First-principles data

[r2SCAN] Sr16Sc15SbO40 (space group Cm, monoclinic): formation energy = -3.3 eV per atom
[r²SCAN+rVV10, against HSE06's band edges] MgCd2Te3 (space group Cc, monoclinic), mercury interstitial defect (Hg(i)): defect's donor level, below the conduction-band bottom = 1.43 eV, defect's deepest level, from the nearer band edge = 0.72 eV
[r2SCAN] CaSnSe2 (space group I4_1/amd, tetragonal): density = 4.88 g/cm³, cohesive energy = 3.95 eV/atom
[r²SCAN+rVV10] MgAs4 (space group P41212), (103) surface: surface energy = 0.8 J/m²
[r²SCAN+DMFT at 600 K] spinel LiTi2O4 (space group Fd-3m, cubic), double counting: following, kelvin: 600: magnetic ions' share of the states at the poorer edge of the gap by DMFT, taken as 0 if there is no gap or a wide band sets it = 0.00 %
[PBEsol] Ba2Bi (space group I4/mmm, tetragonal): bulk modulus = 23 GPa
[r2SCAN] Gd3Pd2 (space group Pbam): density = 9.27 g/cm³, energy above competing phases = 35 meV/atom, states at Fermi level = 0.71 per eV per atom
[r2SCAN] SrBi2Te4 (space group R-3m), (0001) surface: ionization energy = 5.9 eV
[r2SCAN] Fe3Pd8 (space group Cmmm), (061) surface: surface energy = 1.9 J/m²
[r2SCAN] ZrGa (space group Fm-3m, cubic): formation energy = -0.4 eV per atom
[r2SCAN] ScTi9N9 (space group P-1): shear modulus = 171 GPa, Young's modulus = 421 GPa
[r2SCAN] Rh4Ge (space group Cmmm): formation energy = -0.1 eV per atom
[HSE06] ordered GeTe0.25Se0.75 (space group Pmn2_1, orthorhombic): computed least direct gap = 0.96 eV, computed band gap with spin-orbit coupling = 0.81 eV
[r2SCAN] Pd2Sn (space group Pnma, orthorhombic), nonmagnetic calculation: formation energy = -0.5 eV per atom
[r2SCAN] Ba15VGe16Si16 (space group P1, triclinic) (remark: the magnetic order is undecided): largest atomic moment = 2.63 μB, magnetisation = 0.03 T, lead of parallel spins over the best other order = -1 meV per magnetic atom
[r2SCAN] Rb2TeO3 (space group C2/m): volume = 23 Å³ per atom; vs lab value: volume 22.73 Å³/atom (diffraction)
[r2SCAN] TiRhAl5 (space group P4/mmm): volume = 16 Å³ per atom
[HSE06] Bi3SbO7 (space group P-1, triclinic): computed band gap = 3.5 eV; vs lab value: band gap 2.71 eV (powder, UV-vis diffuse reflectance)
[r2SCAN] Pt3Sn2Sb4 (space group Pm, monoclinic), fluorine interstitial defect (F(i)): volume that one added F atom takes up = 12.0 Å³, change of the cell's net moment with one F atom added = 0.00 μB
[r²SCAN+rVV10] PbGe(BO3)2 (space group R-3, rhombohedral): formation energy = -2.2 eV per atom
[r²SCAN+rVV10] Sr3Te4 (space group C2/m, monoclinic): computed least direct gap = 1.41 eV
[r2SCAN] Ba9In4 (space group I4/m), (001) surface (remark: on (001), N next to Ba, H to Ba and In): barrier to splitting gaseous NH3 in r2SCAN = 0.12 eV, barrier to splitting adsorbed NH3 in r2SCAN = 0.69 eV, transition-state energy for splitting NH3 in r2SCAN = 0.116 eV, energy of NH3's fragments side by side in r2SCAN = -1.72 eV
[r2SCAN] Ta3W13 (space group Pm-3m), (211) surface: surface energy = 3.7 J/m²
[r2SCAN] ordered W0.75Mo0.25 (space group Fm-3m, cubic): bulk modulus = 309 GPa